formula; symmetry; case; functional; remark; result; measured
TaNbAl6 intermetallic; C2/m; (010)-oriented surface, d_slab = 5.7 Å; DFT (PBEsol); -; "mean distance to the closest neighbouring atom 2.696 Å; geometric slab thickness excluding atomic radii 3.877 Å; minimum atomic pair distance r_min 2.660 Å"; -
L10 NiFe (110) surface; -; d_slab = 10.5 Å; DFT (PBEsol); -; surface energy 2.75 J m⁻²; -
B1 VC; -; -; DFT (PBE); -; "unit cell dimension a 4.158 Å; calculated density 5.817 g/cm3; mean distance to the closest neighbouring atom 2.079 Å; minimum atomic pair distance r_min 2.079 Å"; a = 4.165 Å (B1), density = 5.77 g/cm³ (specific gravity)
hexagonal diamond Sn; -; -; DFT (PBE); -; cell volume per atom 37.2 Å³ per atom; Sn (I41/amd): volume = 27.06 Å³/atom (298 K, diffraction)
molybdenum chromium nitride (Mo3CrN4); P-6m2; (11-20)-oriented surface, d_slab = 7.0 Å; r2SCAN meta-GGA; doubtful; vacuum work function 4.27 eV; -
Zr2Se3S; P2_1; -; r²SCAN+D3(BJ); -; cell volume per atom 22.2 Å³ per atom; -
indium selenide (InSe); R3m; -; PBE+D3; -; calculated direct band gap 0.315 eV; smallest direct gap = 1.35 eV (rhombohedral)
HfZr3C2N2; Cm; S substituting for N (next to 1 Hf and 5 Zr), 25% S; SCAN; -; DOS within ~0.4 eV of EF 0.283 states/eV per atom; -